Simulation summary

With r2SCAN meta-GGA, we obtain for the Li1 Mg1 Pt6 (331) surface (Fm-3m) a surface energy of 1.78 J/m^2.

With r2SCAN meta-GGA, we obtain for Al3 N11 Zr7 (P31m) a mass density of 5.70 g/cc, an energy above the convex hull of competing phases of 63 meV per atom, an energy of cohesion of 6.67 eV atom⁻¹ and a total density of states (TDOS) at E<sub>F</sub> of 0.13 per eV per atom.

Calculations on CrAl4 (Im-3m) with r2SCAN meta-GGA yield a calculated E<sub>g</sub>^dir of 0.13 eV.

Calculations on the (100) surface of Cd2ZnGaSi2As5S (P1) with r2SCAN meta-GGA yield a surface energy of 0.45 J/m^2.

Calculations on Ag2 Hg1 S4 Si1 (I-4) with HSE06 hybrid DFT yield a calculated band-gap energy of 1.94 eV.

Calculations on La2 O7 Pt2 (Fd-3m) with HSE06 hybrid DFT yield a calculated E<sub>g</sub>^dir of 2.92 eV.

Calculations on the (121) surface of Mo2Ir3B5 (Imm2) with r2SCAN meta-GGA yield a surface energy of 2.76 J/m^2.

Calculations on Ni2GaGe (Pmm2) with r2SCAN meta-GGA yield a V/N of 13.8 Å³ per atom.

With DFT (PBEsol), we obtain for Dy1 Re2 (P6<sub>3</sub>/mmc) a ρ(300 K) of 50.5 uOhm cm.

With r2SCAN+rVV10, we obtain for Bi2 Cs5 P1 Sn1 (Pnma) a heat of formation of -0.54 eV atom⁻¹.

Calculations on LiAuSb (F-43m) with r2SCAN meta-GGA yield an electrical resistivity of a square nanowire 8 nm wide at room temperature (r2SCAN) of 24.2 uOhm cm.

Calculations on In4Sb3 (R-3m) with r2SCAN meta-GGA yield a root mean square Fermi velocity of 8.23 10⁵ m/s, an ω<sub>p</sub>,a of 5.57 eV, an unscreened plasma frequency along b of 5.57 eV and a plasma frequency along the c axis of 5.47 eV.

With HSE06 hybrid DFT, we obtain for Hg2 Nb1 O6 Sb1 (C2) a calculated band-gap energy of 3.15 eV.

With revTPSS, we obtain for Nb12ZnSb3 (Fm-3) a mass density of 8.97 g/cc and a total density of states (TDOS) at E<sub>F</sub> of 1.35 per eV per atom.

With r2SCAN+D4, we obtain for O3 Se1 Zn1 (Pnma) a V/N of 11.3 Å³ per atom. In experiments on O3 Se1 Zn1 (Pbca), the volume is 13.40 Å³/atom (diffraction).

Calculations on F1 K1 (P6<sub>3</sub>/mmc) (temperature: 300) with Boltzmann equation in PET-MAD, on a structure that the potential relaxed and DFT didn't yield an average phonon thermal conductivity at room temperature from Boltzmann transport with an ML potential of 5.02 W/(m·K), a κ<sub>ph</sub> at room temperature along the most thermally conductive direction, from the BTE using a machine learning potential (MLP) of 5.05 W/(m·K), a LTC in the most thermally resistive direction at room temperature from the phonon Boltzmann equation with MLIP force constants of 5.00 W/(m·K), a highest-to-lowest directional ratio of lattice thermal conductivity κ<sub>l</sub> at room temperature obtained by solving the BTE with a machine learning potential (MLP) of 1.01, a mean lattice contribution to the thermal conductivity at room temperature with all elements monoisotopic (Boltzmann equation, machine-learnt potential) of 5.05 W/(m·K) and a mode-averaged relative phonon linewidth ⟨Γ/ω⟩ (MLFF + BTE, 300 K) of 3.61 %. In experiments on F1 K1 (Fm-3m), the thermal conductivity is 7.1 W/(m K) (295 K, experimental value quoted from Sirdeshmukh's Alkali Halides handbook).

With HSE06 hybrid DFT, we obtain for Cl1 Rh1 S1 (P6<sub>3</sub>mc) a calculated E<sub>g</sub>^dir of 2.74 eV.

With HSE06 hybrid DFT, we obtain for C1 N4 Si2 (Cmc2<sub>1</sub>) a calculated band-gap energy of 5.64 eV.

With perturbation theory (r2SCAN), we obtain for Na5 Nb1 P4 Sr1 (Cmc2<sub>1</sub>) (temperature: 900, bands: hse06, carriers: holes, doping: 19) an AMSET input high-frequency relative permittivity of 5.7.

With r2SCAN meta-GGA, we obtain for Sr2Pb (C2/m) a net magnetization of 0.00 μB/atom.

Calculations on Ra4ZrTi2SnO12 (R3m) with G0W0@r2SCAN, with spin-orbit coupling where it matters, at 300 K yield a m*<sub>DOS</sub> (holes, G0W0) of 1.33 m_e.

With AMSET without the carriers' screening of phonons (r2SCAN's bands fitted to HSE06's, with spin-orbit coupling), we obtain for Ge1 Ir4 La1 Sb9 Sn2 (P1) (temperature: 300, bands: hse06, carriers: electrons, doping: 19) a thermoelectric power from AMSET for 10¹⁹ electrons/cm³ at room temperature of -349 μV/K, an n-type PF_max at room temperature calculated with AMSET of 30.3 μW/(cm K²), an n-type PF_max at room temperature (AMSET, best axis) of 40.1 μW/(cm K²), an n-type power factor anisotropy at room temperature (AMSET, best-axis peak over worst-axis value at the same doping) of 2.6 and a maximum figure of merit zT under electron doping at room temperature using an assumed lattice thermal conductivity of 0.50.

Calculations on PdSeS (P212121) with an optimally tuned hybrid (PBE-based) yield a tuned amount of Fock exchange in the short range of 17.2 % and a position variance ⟨r²⟩ − ⟨r⟩² of the tuning Wannier function of 1.23 Å².

Calculations on ordered PbZr<sub>0.5</sub>Ti<sub>0.5</sub>O<sub>3</sub> (Amm2) with HSE06 hybrid DFT yield a calculated E<sub>g</sub>^dir of 3.91 eV.

Calculations on CsPrCoS3 (Cmcm) with r2SCAN+rVV10 yield a bulk modulus K of 30 GPa.

Calculations on B2 Mo1 Ta1 (Amm2) with r2SCAN meta-GGA yield a calculated band-gap energy of 0.00 eV.

With r2SCAN+rVV10, from the Fermi surface, we obtain for O10 P3 Pb2 (Cm) a direction-averaged plasma frequency of 1.47 eV.

With r2SCAN meta-GGA, we obtain for Au6 Lu1 Y2 (I4/mmm) a V/N of 20.5 Å³ per atom.

With r2SCAN meta-GGA, we obtain for O3 Te1 Zn1 (Pnma) a net magnetization of 0.00 μB/atom.

With AMSET without the carriers' screening of phonons (r2SCAN's bands fitted to HSE06's, with spin-orbit coupling), we obtain for Bi1 K1 Mg1 (P4/nmm) (temperature: 900, bands: hse06, carriers: holes, doping: 19) an AMSET-calculated hole mobility μ<sub>h</sub> at 900 K of 14 cm² V⁻¹ s⁻¹, an AMSET hole mobility along the second-best axis at 900 K of 21 cm² V⁻¹ s⁻¹, a fraction of hole scattering due to polar phonons in the pure crystal at 900 K of 94 %, a polar optical phonon scattering rate of holes in the pure crystal at 900 K of 238.2 per ps, an AMSET carrier mobility at a p-type doping level of 10¹⁹ cm⁻³ and T = 900 K of 13 cm² V⁻¹ s⁻¹ and a σ (p = 10¹⁹ cm⁻³, 900 K, AMSET) of 22 S/cm.

With r2SCAN meta-GGA, we obtain for Br1 N1 Ti1 (P4/nmm) a V/N of 21.6 Å³ per atom. Experimentally, Br1 N1 Ti1 (Pmmn) has a volume of 18.26 Å³/atom (diffraction).

Calculations on Ba13 O12 (Immm) with r2SCAN meta-GGA yield a smallest principal plasma frequency ħω_p of 1.12 eV, a second-highest principal plasma energy divided by the highest of 0.69, a total solar absorptance of a smooth, flat surface of 85 %, a −ε′/ε″ (1550 nm) of 1.15, a reflectance at 1550 nm of 33 % and a polarization-dependent reflectance difference (1550 nm) of 64 points.